Computed values

When Rb7Na3Er4(IO3)F21 [R3] is calculated with r2SCAN+rVV10, the theoretical density is 4.79 g/cm³ and the E_hull (compound itself excluded from the hull) is 36 meV atom⁻¹.

When the (0001) surface of SrMg2As2 [P-3m1] is calculated with r2SCAN+rVV10, the specific surface energy is 0.82 J/m2.

We ran r2SCAN on the (210) surface plane of B4MnNd [Pbam] and found that its work function is 3.57 eV.

We ran Meep, on r2SCAN with the gap of HSE06 on As2CdCl2 [R-3m] and found that its WGP extinction ratio at 193 nm is 29.1 dB and its transmission of the wire grid at 193 nm is 28 %.

We ran r2SCAN+rVV10 on the (101) surface plane of Al2HgTe4 [Pc] and found that its specific surface energy is 0.47 J/m2.

We ran B3LYP, of the electrons alone, at long wavelengths on CaGe3Se4 [P1] and found that its linear birefringence is 0.304 and its real part of the refractive index is 3.016.

When Ba5Pd4Cu4 [R-3m] is calculated with r2SCAN+rVV10, the B_0 is 34 GPa.

When LiO3V [C2/c] is calculated with DD-RSH-CAM, the calculated minimum direct energy gap less the fundamental gap with the dielectric-dependent range-separated hybrid DD-RSH-CAM is 0.05 eV.

When Ag4BaCd [Cmmm] is calculated with PBEsol, the rigidity modulus is 23 GPa and the Young's modulus of elasticity is 61 GPa.

When BaF6Sn [R-3] is calculated with r2SCAN, the volume per atom is 14.6 Å^3/atom.

When MoO3Y [Pnma] (temperature: 300) is calculated with r2SCAN+U, the r2SCAN+U BTE 4ph share of heat-carrying phonon scattering at T = 300 K is 29.0 % and the Λ_50 (r2SCAN+U phonon BTE, 300 K) is 3.1 nm.

When As4Si11 [C2/m] is calculated with AMSET (on HSE06's bands), the electron mobility in the photodiode is 429.0 cm2/V·s and the mobility μ_p of holes in the photodiode material is 1045.3 cm2/V·s.

We ran r2SCAN+rVV10 on As3Ca2GaInPt [P-6m2] and found that its volume per atom is 23.6 Å^3/atom.

We ran HSE06 on La9O24Sc7 [P-1] and found that its calculated band gap is 5.62 eV.

We ran r2SCAN+U on BaCoO8S2 [C2/m] and found that its rigidity modulus is 28 GPa and its Young's modulus of elasticity is 71 GPa.

When 2H-CuO2Sc (temperature: 300) is calculated with HSE06, the highest principal lattice thermal conductivity at 300 K from the Peierls–Boltzmann equation with the HSE06 hybrid functional is 49.41 W/mK, the Tr(κ_L)/3 of the isotope-pure crystal at 300 K from the phonon Boltzmann equation with HSE06 is 33.39 W/mK, the relative weight of the four-phonon channel in the scattering of phonons that carry heat, from HSE06-based Boltzmann transport at 300 K is 7.9 %, the phonon mean free path at which the normalized cumulative κ_L reaches 0.5 (BTE with HSE06, T = 300 K) is 137.1 nm, the lattice thermal conductivity along the a axis at 300 K from the Boltzmann transport equation with HSE06 is 24.03 W/mK and the phononic thermal conductivity κ_ph parallel to the crystallographic b axis at 300 K from the BTE at the HSE06 level is 24.03 W/mK.

When BeSe8V4 [F-43m] is calculated with r2SCAN, the heat of formation is -0.94 eV/atom.

We ran r2SCAN on H2LiPd [P4/mmm] (nonmagnetic calculation) and found that its heat of formation is -0.38 eV/atom.

We ran r2SCAN on the (107) surface plane of Ag4Ba3Ga4 [Immm] and found that its work function is 3.20 eV.

When Bi4GeTe7 [P-3m1] is calculated with r2SCAN, the theoretical density is 7.16 g/cm³, the E_hull (compound itself excluded from the hull) is 21 meV atom⁻¹ and the cohesive energy is 2.63 eV/atom. When it is measured, the density is 7.61 g/cm³ (hexagonal).

We ran r2SCAN on C4OScTi4 [I4/mmm] (spin-orbit: if heavy) and found that its line resistivity at 8 nm linewidth and 300 K (square cross-section, r2SCAN with any spin-orbit coupling correction) is 29.4 uOhm cm.

We ran phonons alone in r2SCAN, at 300 K on Al2Cu [Cmce] and found that its electron mean free path λ at 300 K (r2SCAN, with any SOC correction) is 17.8 nm and its ρ_ph(300 K) is 10.62 uOhm cm. When Al2Cu (I4/mcm) is measured, the resistivity is 6.5 μΩ cm (295 K).

We ran r2SCAN+rVV10 on the (01-18) surface plane of SbTe2Tl [R-3m] and found that its specific surface energy is 0.35 J/m2.

When F6Ni2Pb [P-31m] is calculated with r2SCAN+U, the B_0 is 81 GPa.

When KNbO6W [Ima2] is calculated with r2SCAN+U, the calculated minimum direct band gap is 3.76 eV and the calculated E_g^SOC is 3.63 eV.

We ran r2SCAN+U on Sr2Ti2O5 [P4/mmm] and found that its theoretical density is 4.87 g/cm³, its E_hull (compound itself excluded from the hull) is 37 meV atom⁻¹ and its total DOS at the Fermi energy is 0.12 per eV per atom.

When CdMgSe4 [P21/c] is calculated with HSE06, the calculated band gap is 1.82 eV.

We ran r2SCAN on Be3Si4CN6 [R3] and found that its theoretical density is 3.23 g/cm³, its E_hull (compound itself excluded from the hull) is 25 meV atom⁻¹ and its cohesive energy is 5.96 eV/atom.

We ran r2SCAN on Al2MgSb2Te2Zn [P21] and found that its heat of formation is -0.51 eV/atom.

We ran r2SCAN+rVV10 on NaCl-type CdTe and found that its B_0 is 57 GPa. When it is measured, the bulk modulus is 68.7 GPa (6-coordinate, high-pressure phase).

We ran r2SCAN+rVV10 on CdCu2P8 [P21/c] and found that its rigidity modulus is 42 GPa and its Young's modulus of elasticity is 107 GPa.

We ran r2SCAN+rVV10 on As2TeO8 [P21/c] and found that its B_0 is 86 GPa.